{"formula": "AgAlCd2Te4(102) surface", "sg": "I-42m", "xc": "r2SCAN+rVV10", "surface energy [J/m2]": 0.42}
{"formula": "Sr3La4O9", "sg": "Cc", "xc": "a fit to the RPA's screening (on r2SCAN's bands)", "inverse range of the screening [Å⁻¹]": 1.38}
{"formula": "B4TaY", "sg": "P6/mmm", "xc": "r2SCAN", "energy of formation [eV/atom]": -0.79}
{"formula": "Ag16CaGe8Mg7O32", "sg": "I-4", "xc": "r2SCAN", "computed band gap [eV]": 0.67}
{"formula": "NaAl(AsO4)F", "sg": "C2/c", "xc": "r2SCAN", "computed band gap [eV]": 4.76}
{"formula": "Ba12La7Nb8O60Ti8Tm", "sg": "P3m1", "xc": "r2SCAN", "remark": "4f moments left out", "net moment [μB/atom]": 0.00}
{"formula": "Ag16Cd7NiSi8O32", "sg": "C2", "xc": "HSE06", "computed band gap [eV]": 1.63}
{"formula": "Ag2AlBS4", "sg": "I-4", "xc": "r2SCAN+rVV10", "computed band gap [eV]": 2.57}
{"formula": "LaMgNaO6Te", "sg": "P21/m", "xc": "HSE06", "computed least direct gap [eV]": 4.74}
{"formula": "Zn12Mo11SeO48", "sg": "C2", "xc": "r2SCANh", "computed band gap with spin-orbit coupling [eV]": 3.33, "density [g/cm³]": 5.77, "energy above competing phases [meV/atom]": 17}
{"formula": "Ca2FGeNaO4", "sg": "Pnma", "case": "ion: H, by: interstitial, directions: 3", "xc": "HSE06 (on a learned potential's structures, which DFT didn't relax again where its forces were small, with any size correction from that potential's own relaxations, and in HSE06's lattice)", "migration barrier for interstitial H in all three directions, by HSE06 [eV]": 0.937}
{"formula": "TaIr2Zn", "sg": "I4/mmm", "xc": "r2SCAN", "states at Fermi level [per eV per atom]": 0.26}
{"formula": "BaCe2O4(001) surface", "sg": "Pnma", "xc": "RPBE", "remark": "on (001), N next to Ba, H to Ba and O", "barrier to splitting gaseous NH3 in RPBE [eV]": 0.11, "barrier to splitting adsorbed NH3 in RPBE [eV]": 0.62, "transition-state energy for splitting NH3 in RPBE [eV]": 0.108}
{"formula": "Ba16Hf7MnO32", "sg": "P4/mmm", "xc": "r2SCAN", "net moment [μB/atom]": 0.00}
{"formula": "chalcopyrite MgP2Si", "xc": "r2SCAN+rVV10", "volume [Å³/atom]": 20.7, "measured": "volume 20.65 Å³/atom (diffraction)"}
{"formula": "Ag2CdS4Si", "sg": "I-42m", "xc": "HSEsol", "net moment [μB/atom]": 0.00}